DFT results

PET-OMAD-S (machine-learned potential) predicts that GaB$_{2}$N$_{3}$ in No. 44 ((001) biaxial strain, ε = -0.8%) has a strain energy per atom of 1.663 meV atom⁻¹ and a mean in-plane stress σ$_{∥}$ (positive = tensile) of -4.595 GPa. DFT-PBEsol gives NiCu8Sn3 in I-4m2 a volume per atom of 13.7 Å3/atom. PBE+D3(BJ) predicts that ReTiW$_{2}$S$_{8}$ in No. 156 (uniaxially strained by +2% along [11-20], zero transverse strain) has a total magnetic moment per atom of 0.03 Bohr magnetons per atom. DFT-PBEsol gives AlIn3AsSb3 in R3m a volume per atom of 31.5 Å3/atom. DFT-PBEsol gives WTi$_{3}$Si$_{2}$V$_{2}$ in No. 6 a volume per atom of 14.5 Å3/atom. DFT-PBE predicts that Ga$_{2}$BAs$_{3}$ in No. 44 ((010) biaxial strain, ε = -2%) has a strain energy per atom of 9.256 meV atom⁻¹ and a mean in-plane stress σ$_{∥}$ (positive = tensile) of -3.667 GPa. PET-OMat-S (machine-learned potential) gives PdLiPt$_{3}$ in No. 10 a volume per atom of 14.9 Å3/atom. CHGNet 0.3.0 (machine-learned potential) gives Nb$_{2}$PbBaO$_{6}$ in No. 99 ((001) biaxial strain, ε = -1%) a volume per atom of 14.0 Å3/atom. DFT-PBE predicts that TiSe in No. 221 has a D(E) averaged from about 0.4 eV below to about 0.4 eV above E$_{F}$ of 0.654 states/eV per atom. DFT-PBEsol predicts that WGeSi in No. 107 has a DOS at the Fermi level of 0.145 states/eV per atom. rev-vdW-DF2 gives ordered GeSe$_{0.75}$Te$_{0.25}$ in No. 6 a lattice parameter a of 4.454 Å, a lattice constant b of 3.971 Å, a cell parameter along the c axis of 11.18 Å, a density of 5.504 g cm⁻³, an avg. NN distance r$_{NN}$ of 2.606 Å and a conventional-cell β of 90.30 °. BLYP predicts that rutile SnO$_{2}$ (remark: doubtful) has a C44 of 67.28 GPa and an isotropic Poisson ratio (VRH) of 0.286. Experimentally, it has a C44 of 103 GPa (single crystal, ultrasonic pulse superposition) and a Poisson's ratio of 0.29 (298 K).